Computed values

intermetallic Ni2In3 in P-3m1
functional: the RPA on formation and cohesion (on PBEsol's orbitals)
remark: from fcc In
formation energy by the RPA: -0.22 eV per atom
measured: formation enthalpy = -104 kJ/mol (at 298 K)

BaCd2Sb2 in P-3m1
functional: the RPA on formation and cohesion (on PBEsol's orbitals)
formation energy by the RPA: -0.64 eV per atom
cohesive energy by the RPA: 2.44 eV per atom

Ni3In2Se2 in R-3m
functional: the RPA on formation and cohesion (on PBEsol's orbitals)
remark: from fcc In
formation energy by the RPA: -0.35 eV per atom

titanium molybdenum germanide (Ti2MoGe6) in C222
functional: the RPA on formation and cohesion (on PBEsol's orbitals)
remark: from hcp Ti
formation energy by the RPA: -0.34 eV per atom

intermetallic Sc2PdAl3 in R-3m
functional: the RPA on formation and cohesion (on PBEsol's orbitals)
formation energy by the RPA: -0.71 eV per atom
cohesive energy by the RPA: 4.11 eV per atom

intermetallic Rh4Be5 in P-31m
functional: the RPA on formation and cohesion (on PBEsol's orbitals)
formation energy by the RPA: -0.60 eV per atom
cohesive energy by the RPA: 4.78 eV per atom

D022 InPd3
functional: the RPA on formation and cohesion (on PBEsol's orbitals)
remark: from fcc In
formation energy by the RPA: -0.51 eV per atom

half-Heusler ScNiSb in F-43m
functional: the RPA on formation and cohesion (on PBE's orbitals)
formation energy by the RPA: -0.97 eV per atom
cohesive energy by the RPA: 4.42 eV per atom

calcium zinc nitride (CaZn2N2) in P-3m1
functional: the RPA on formation and cohesion (on PBE's orbitals)
formation energy by the RPA: -0.49 eV per atom
cohesive energy by the RPA: 3.15 eV per atom

lithium yttrium scandium oxide (Li2YScO4) in P2/c
functional: the RPA on formation and cohesion (on PBEsol's orbitals)
formation energy by the RPA: -3.18 eV per atom
cohesive energy by the RPA: 5.70 eV per atom

Na2LiAs in P63/mmc
functional: the RPA on formation and cohesion (on PBEsol's orbitals)
formation energy by the RPA: -0.62 eV per atom
cohesive energy by the RPA: 2.20 eV per atom

half-Heusler PtSnTi
functional: the RPA on formation and cohesion (on PBEsol's orbitals)
remark: from hcp Ti and white Sn
formation energy by the RPA: -0.90 eV per atom

calcium cobalt germanide (CaCo2Ge2) in I4/mmm
functional: the RPA on formation and cohesion (on PBEsol's orbitals)
remark: from ferromagnetic hcp Co
formation energy by the RPA: -0.44 eV per atom

SrPt2Ge2 in P4/nmm
functional: the RPA on formation and cohesion (on PBEsol's orbitals)
formation energy by the RPA: -0.78 eV per atom

BGa3H16Li4 in Cm
functional: the RPA on formation and cohesion (on PBEsol's orbitals)
formation energy by the RPA: -0.16 eV per atom
cohesive energy by the RPA: 2.53 eV per atom

strontium copper arsenide (SrCuAs) in P63/mmc
functional: the RPA on formation and cohesion (on PBEsol's orbitals)
remark: from grey As
formation energy by the RPA: -0.92 eV per atom

O4RhSb in Pnc2
functional: the RPA on formation and cohesion (on PBEsol's orbitals)
formation energy by the RPA: -1.19 eV per atom
cohesive energy by the RPA: 4.15 eV per atom

ZrGa in I41/amd
functional: the RPA on formation and cohesion (on PBEsol's orbitals)
remark: from hcp Zr
formation energy by the RPA: -0.71 eV per atom

CrB-type BNb in Cmcm
functional: the RPA on formation and cohesion (on PBEsol's orbitals)
formation energy by the RPA: -0.85 eV per atom

iridarsenite (As2Ir)
functional: the RPA on formation and cohesion (on PBEsol's orbitals)
formation energy by the RPA: -0.54 eV per atom

sodium lithium barium fluoride (NaLiBa2F6) in P21/c
functional: the RPA on formation and cohesion (on PBEsol's orbitals)
formation energy by the RPA: -3.61 eV per atom
cohesive energy by the RPA: 4.56 eV per atom

scandium titanium boride (ScTiB4) in P6/mmm
functional: the RPA on formation and cohesion (on PBEsol's orbitals)
remark: from hcp Ti
formation energy by the RPA: -0.96 eV per atom

YPt4Cd in F-43m
functional: the RPA on formation and cohesion (on PBEsol's orbitals)
formation energy by the RPA: -0.83 eV per atom

strontium cerium nitride (SrCeN2) in R-3m
functional: the RPA on formation and cohesion (on PBEsol's orbitals)
formation energy by the RPA: -1.31 eV per atom